DFT results

GaAlN2 (space group R3m), (11-20) surface, 4.7 Å film by PBEsol => calculated direct band gap 1.439 eV
lonsdaleite (carbon), (10-10) surface plane, 8.7 Å film, hydrogen-capped by HSEsol => calculated direct band gap 2.884 eV [experiment: bulk C (Fd-3m): smallest direct gap 7.3 eV (ultraviolet reflectance with Kramers-Kronig analysis)]
Sn3S2Se4 (space group Cm, No. 8), sheet, 2 layers by HSE06@PBE => calculated direct band gap 1.334 eV
vacancy-ordered double perovskite cesium hafnium chloride(111) surface, 6.0 Å film by HSE06@PBE => calculated direct band gap 5.927 eV [experiment: bulk Cs2HfCl6 (Fm-3m): optical gap 5.6 eV (powder, photoluminescence excitation maximum of the intrinsic 375 nm emission)]
SiO2 (silica) (space group Cc, No. 9) by HSE06@PBE => calculated direct band gap 7.532 eV [experiment: SiO2 (P42/mnm): optical gap 8.75 eV (single crystal, 290 K, optical absorption threshold)]
SnSi2Ge3 (space group P3m1), (11-20) surface, 8.0 Å film, hydrogen-capped by LDA => calculated direct band gap 1.090 eV
LaAuO2 (lanthanum gold oxide) (space group R-3m, No. 166), (11-20) surface plane, 5.8 Å film by HSE03 => calculated direct band gap 2.891 eV
NaO3Cl(001) surface (space group P21/m, No. 11), 6.2 Å film by PBEsol => calculated direct band gap 5.447 eV
corundum (alumina), (0001) surface plane, 8.7 Å film by HSE06@PBE => calculated direct band gap 6.370 eV [experiment: bulk Al2O3 (α, R-3c): band gap 8.8 eV (direct)]
beta-zirconium nitride chloride by LDA => calculated direct band gap 2.069 eV [experiment: smallest direct gap 3.4 eV (at an unstated temperature, by optical absorption)]
BiSbTe3 (space group R3m, No. 160) by r²SCAN+D3(BJ) => calculated direct band gap 0.242 eV
cubic lanthanum trihydride(110) surface, 9.7 Å film by PBEsol => calculated direct band gap 0.596 eV [experiment: bulk LaH3 (Fm-3m): optical gap 1.87 eV]
α-germanium selenide (space group Pnma, No. 62) by LDA => calculated direct band gap 0.754 eV [experiment: smallest direct gap 1.21 eV (orthorhombic layered, 300 K, photoreflectance)]
Zn2AsBr(11-20) surface (space group R3m, No. 160), 8.1 Å film by HSE06 => calculated direct band gap 2.108 eV
AlB2N3(010) surface (space group Cc, No. 9), 8.0 Å film by PBEsol => calculated direct band gap 2.534 eV
α-SnO (space group P4/nmm), sheet, 3 layers by LDA => calculated direct band gap 1.813 eV [experiment: bulk SnO (P4/nmm): smallest direct gap 2.27 eV]